MnP-type FeP in Pnma, no. 62 / DFT (r2SCAN) / largest spin moment on one atom: 1.359 μB; vs expt.: ordered moment = 0.46 μB (MnP-type orthorhombic, helimagnetic, for Fe, neutron diffraction)
Li3Fe4SbO8 in C2/m / DFT (r2SCAN) / largest spin moment on one atom: 3.620 μB
ordered VSe1.5Te0.5, isolated sheet, in-plane εxx = εyy = +2.4% / DFT-PBE / largest spin moment on one atom: 1.013 μB / energy relative to the unstrained cell: 11.52 meV/atom / mean in-plane stress, positive in tension: 2.232 N/m
MnS in P63/mmc, no. 194, fixed MnSe cell / DFT (LDA) / largest spin moment on one atom: 4.388 μB; vs expt.: unstrained MnS (α, Fm-3m): ordered moment = 5 μB (for Mn, 4.2 K)
CrAsO4 in I-4, on the lattice of AlAsO4 / HSE03 / largest spin moment on one atom: 2.371 μB
ordered MnS0.5Se0.5 in R-3m, no. 166, under biaxial strain of +3% in the (0001) plane / DFT-PBEsol / largest spin moment on one atom: 3.959 μB / energy relative to the unstrained cell: 11.38 meV/atom / mean in-plane stress, positive in tension: 3.756 GPa
MnIrSr4O8 in P4/mmm, no. 123 / PBE+U / largest spin moment on one atom: 3.420 μB
Fe2MnO4 in Fd-3m, no. 227 / RPBE / largest spin moment on one atom: 3.894 μB; vs expt.: ordered moment = 4.6 μB (spinel, powder, for Mn, 4.2 K, mean over tetrahedral A site, about 81% Mn, rest Fe, neutron diffraction)